Q: What does PBE give for FeCo2Pt (Pmmm) (remark: doubtful: it includes the strain energy of another functional's geometry)?
A: The formation energy is 0.0 eV/atom.

Task: estimate the HSE06@PBE result for lutetium stannate (Lu2Sn2O7) (C2/m).
Answer: calculated smallest direct gap 4.489 eV

Q: What does LAK give for YNiC2 (Amm2) (-3% biaxial strain in the (001) plane)?
A: The volume is 12 Å³/atom.

Task: estimate the r2SCAN result for ZrCr4N5 (I4/mmm) (remark: doubtful: it includes the strain energy of another functional's geometry).
Answer: formation energy -0.9 eV/atom

Q: What does LDA give for a sheet of Pt4S4Te3Se (remark: doubtful)?
A: The ionization potential is 5.1 eV.

Task: estimate the PBE result for KLaRu2O6 (P4/mmm) (uniaxial [001] strain of -1.2%) (remark: doubtful).
Answer: magnetic moment 0.0 μB/atom

Task: estimate the PBEsol result for SiGe (Cm) (at 0.5 GPa).
Answer: longest distance from Ge to its first shell of neighbours 2.454 Å and change in volume -0.595 %

Task: estimate the LAK result for PdNiGe2 (Pmn21) (-1.6% (010) biaxial strain).
Answer: volume 15 Å³/atom

Task: estimate the PBE result for BaAlGeH (P3m1).
Answer: formation energy -0.5 eV/atom

Task: estimate the PBEsol result for Ni3Cu4 (I4/mmm) (at 4 GPa).
Answer: lattice constant a 2.470 Å, lattice constant c 24.47 Å, density 9.570 g/cm³, mean distance to the nearest neighbour 2.449 Å, shortest distance from Cu to its first shell of neighbours 2.461 Å and longest distance from Cu to its first shell of neighbours 2.507 Å

Task: estimate the rev-vdW-DF2 result for WS2 (P63/mmc).
Answer: calculated band gap 0.8 eV
In experiments on it, the band gap is 1.35 eV (layer-type).

Task: estimate the PET-OMat-S (machine-learned potential) result for CrZrCN (P4/mmm) (remark: not the ground state).
Answer: lowest optical phonon at the zone centre (negative if imaginary) -184.1 cm⁻¹

Task: estimate the PBE result for GeTiO4 (Cmmm).
Answer: volume 10 Å³/atom

Task: estimate the PBE+D3(BJ) result for W4SSe7 (Pm).
Answer: formation energy -0.6 eV/atom

Q: What does PBEsol give for MoVC (P3m1)?
A: The calculated band gap is 0.0 eV.
When MoVC (hexagonal) is measured, the band gap is 0 eV (a metal, no gap).

Task: estimate the MEAM (force field) result for titanium nitride (TiN) (uniaxial [111] strain of +1%).
Answer: volume 10 Å³/atom
Measurements on unstrained TiN (Fm-3m) find a volume of 9.51 Å³/atom (diffraction).

Task: estimate the PBEsol result for NaBa4Bi3O (I4/mcm) (uniaxial [001] strain of +3%) (remark: doubtful: the gap is so narrow that the bands may be inverted).
Answer: electron effective mass 0.39 m_e

Task: estimate the WC result for HfTiVN3 (P-3m1) (P-3m1 chemical order, 0% hetero-pairs).
Answer: density of states within about 0.4 eV of the Fermi level 0.505 states/eV per atom

Q: What does r2SCAN give for Ti3C2Si (P63/mmc)?
A: The elastic constant C33 is 371.1 GPa, the elastic constant C44 is 162.5 GPa, the Poisson's ratio (Hill average) is 0.190, the longitudinal speed of sound in a polycrystal is 9.331 km/s, the transverse speed of sound in a polycrystal is 5.770 km/s and the elastic Debye temperature is 827.4 K.
As measured, Ti3C2Si (P63/mmc) has a Poisson's ratio of 0.2 (polycrystal), a longitudinal speed of sound of 9.14 km/s (polycrystal), a transverse speed of sound of 5570 m/s (312 MAX phase) and a Debye temperature of 608 K (312 MAX phase, diffraction).

Task: estimate the PBEsol result for AgGaC (F-43m) (remark: doubtful).
Answer: density 7.739 g/cm³

Q: What does r2SCAN give for Ta2Mo4CN5 (P3m1) (+2% (0001) biaxial strain)?
A: The density of states within about 0.4 eV of the Fermi level is 0.399 states/eV per atom.

Task: estimate the optB88-vdW result for 6R-tantalum disulfide (input structure: variant 2 in space group R3m) (remark: doubtful: it includes the strain energy of another functional's geometry).
Answer: energy relative to the trigonal prismatic (2H) structure 1.19 meV/atom

Q: What does LDA give for RhCu (Pm-3m) (at 12 GPa)?
A: The volume is 12 Å³/atom.

Task: estimate the PET-OMat-S (machine-learned potential) result for HfZr3Si4 (Pm) (+1.2% shear, axes [100] and [010]).
Answer: energy relative to the unstrained cell 0.557 meV/atom and shear stress 0.839 GPa

Q: What does PBE give for Li16Nb2N8O (R-3) (-1.6% (0001) biaxial strain)?
A: The energy relative to the unstrained cell is 2.671 meV/atom and the mean in-plane stress, positive in tension is -2.550 GPa.

Task: estimate the PET-OMAD-S (machine-learned potential) result for Nb2CN (P4/mmm).
Answer: energy relative to the P4/nmm order 5.089 meV/atom

Task: estimate the r2SCAN result for Ba2ZnMoO6 (Fm-3m) (-2.25% biaxial strain in the (001) plane).
Answer: calculated smallest direct gap 2.710 eV

Q: What does PBE give for brookite TiO2 (Pbca) (-1.5% biaxial strain in the (001) plane)?
A: The energy relative to the unstrained cell is 5.010 meV/atom and the mean in-plane stress, positive in tension is -4.643 GPa.

Q: What does HSE06@PBE give for InAl7N8 (P4/mmm)?
A: The calculated band gap is 3.6 eV.

Task: estimate the LDA result for Pd2AuIn (Fm-3m).
Answer: density of states within about 0.2 eV of the Fermi level 0.373 states/eV per atom and mean Fermi velocity 9.138 10⁵ m/s

Task: estimate the PBE+D4 result for cubic SbK3.
Answer: calculated band gap 0.7 eV
Measurements on it find a band gap of 1.4 eV (cubic, p-type photocathode).

Task: estimate the SevenNet-0 (machine-learned potential) result for lanthanum aluminate (LaAlO3) (Imma).
Answer: volume 11 Å³/atom
Measurements on LaAlO3 (Pm-3m) find a volume of 11.08 Å³/atom (diffraction).